First-principles data

[rev-vdW-DF2] Ge2BiSb3Te8 (Pm), biaxially strained by -2.4% in the (001) plane: atomic volume = 30.8 Å³/atom
[SevenNet-0 (machine-learned potential)] GeSc2Te4 (Fmmm): atomic volume = 29.0 Å³/atom
[DFT (LDA)] D022 TiAl3 (I4/mmm): DOS within ~0.2 eV of EF = 0.431 states/eV per atom, mean Fermi velocity ⟨vF⟩ = 4.594 10⁵ m/s
[DFT-PBEsol] MoW2Si6 (C222), biaxially strained by +2% in the (001) plane: atomic volume = 13.7 Å³/atom
[r²SCAN+D3(BJ)] SnGeO3 (C2/m), -0.75% biaxial strain in the (001) plane: computed VBM–CBM gap = 0.81 eV
[DFT (LDA)] iron orthoniobate (Cmmm), AFM, alternating (110) planes (remark: doubtful: the gap is so narrow that the bands may be crossed or inverted): computed VBM–CBM gap = 0.06 eV [experiment: FeNbO4 (alloy, Pbcn): band gap = 2.08 eV (photoelectrochemical spectral response)]
[DFT-PBEsol] AgNaF2 (P4/mmm): static relative permittivity = 8.6
[DFT-PBEsol] Nb4CAs3 (Pmmm): D_calc = 7.700 g/cm³, average distance from each atom to its closest neighbor = 2.398 Å, unit-cell edge length a = 3.405 Å, b-axis length = 5.018 Å, length of lattice vector c = 7.678 Å, average distance from the As site to its 6 nearest neighbors = 2.657 Å
[r²SCAN+SOC] tin antimonide (P6/mmm), pressurized to 6 GPa: DOS within ~0.2 eV of EF = 0.456 states/eV per atom, mean Fermi velocity ⟨vF⟩ = 14.57 10⁵ m/s
[PET-MAD-S 1.6 (machine-learned potential)] GaScP2 (R-3m): second-order elastic constant C44 = 17.09 GPa, Voigt-Reuss-Hill Poisson ratio ν_VRH = 0.379, vL (polycrystal) = 5.798 km s⁻¹, polycrystalline shear wave velocity = 2.564 km s⁻¹, elastic Debye temperature θD = 328.9 K
[PET-OMat-S (machine-learned potential)] Li2TaSbO6 (R3): bulk elastic modulus = 141 GPa
[LAK] scandium tantalate (P-4m2): computed direct band gap = 3.624 eV
[PET-MAD-S 1.6 (machine-learned potential)] Pd2Rh (C2/m), -2.25% uniaxial deformation along [100], cell otherwise fixed: energy relative to the unstrained structure = 8.280 meV per atom, stress along the uniaxial loading direction (positive for tension) = -8.403 GPa
[MS2] BaPbTi2O6 (Pmm2) (remark: doubtful): electron effective mass = 0.73 m0
[DFT-r2SCAN] rhombohedral chromium(III) bromide: maximum local spin moment = 2.975 Bohr magnetons [experiment: ordered moment = 2.74 μB (rhombohedral layered, for Cr, 6 K, neutron powder diffraction)]
[optB88-vdW] ordered Ta0.5Nb0.5Ru (P4/mmm), biaxially strained by -0.8% in the (001) plane: DOS within ~0.2 eV of EF = 0.886 states/eV per atom, mean Fermi velocity ⟨vF⟩ = 3.951 10⁵ m/s, average in-plane stress (tensile positive) = -2.438 GPa
[optB86b-vdW] SnGeS3Se (P1): computed direct band gap = 1.905 eV
[DFT (LDA)] GaAlBi2O6 (R3): computed direct band gap = 2.969 eV
[DFT-PBEsol] W2CAl (R-3m): atomic volume = 13.1 Å³/atom
[GFN1-xTB (tight binding)] ordered ZrS1.25Se0.75, 2D sheet: harmonic mean of the directional hole effective masses = 0.561 m0
[TPSS] NbTaNa2O6 (R3) (remark: doubtful): harmonic mean of the directional hole effective masses = 4.481 m0
[GW (G0W0@PBE)] tetragonal barium titanium oxide (P4mm), +1.6% strain applied along the [001] axis: computed VBM–CBM gap = 3.37 eV [experiment: unstrained BaTiO3 (tetragonal, P4mm): band gap = 3.2 eV (approximate)]
[DFT-PBE] Ta2CrC3 (Immm): net magnetic moment μ = 0.37 μB/atom
[DFT (LDA)] FeCo (Pm-3m), -2% strain applied along the [111] axis: DOS within ~0.2 eV of EF = 0.842 states/eV per atom, DOS spin polarization near EF = -68.17 %, maximum local spin moment = 2.552 Bohr magnetons, energy relative to the unstrained structure = 5.917 meV per atom, stress along the uniaxial loading direction (positive for tension) = -8.618 GPa [experiment: unstrained FeCo (Pm-3m): ordered moment = 2.9 μB (for Fe)]